First-principles data

formula, symmetry, case, functional, remark, result, expt.
Ra2BeF6, P-3m1, -, r2SCAN, -, density 7.48 g/cm³; cohesive energy 5.13 eV/atom, -
Mg2RhSb, F-43m, -, r2SCAN, -, magnetic moment 0.00 μB per atom, -
A15 Zr3Sn, -, -, "a learned potential, at 300 K with vibrations, on a structure that the potential relaxed and DFT didn't", -, volume at 300 K with vibrations by a learned potential 22.06 Å³ per atom, volume = 22.31 Å³/atom (diffraction)
dilithium tungstate-II, -, -, HSE06, -, theoretical band gap 5.69 eV, "Li2WO4 (R-3): optical gap = 3.5 eV (indirect allowed Tauc fit, UV-Vis Kubelka-Munk Tauc plot)"
Bi4Se2S, R-3m, -, optB86b-vdW, -, volume 29.7 Å³ per atom, -
Na5As2H, I41md, -, r2SCAN, -, volume 22.0 Å³ per atom, -
In2Pb4Sn, R-3m, -, r2SCAN+rVV10, -, magnetic moment 0.00 μB per atom, -
B1 yttrium(III) phosphide, -, -, r2SCAN+rVV10, -, formation energy -1.89 eV per atom, formation enthalpy = -73.7 kcal/mol (NaCl type)
potassium bromate (KBrO3), R3m, -, r2SCAN, -, volume 17.0 Å³ per atom, volume = 16.95 Å³/atom (diffraction)
PrNi5, P6/mmm, -, r2SCAN, -, volume 13.8 Å³ per atom, volume = 14.17 Å³/atom (diffraction)
Na4Sb(PO4)3, R32, -, r2SCAN+rVV10, without LO-TO splitting, highest zone-center phonon 1249 cm⁻¹, -
BaPt2Bi2, P4/nmm, element: Pt, "r2SCAN, with a core hole", -, mean Pt 4f7/2 binding energy with a core hole 71.27 eV; range of the Pt 4f7/2 binding energies over the sites 0.37 eV, -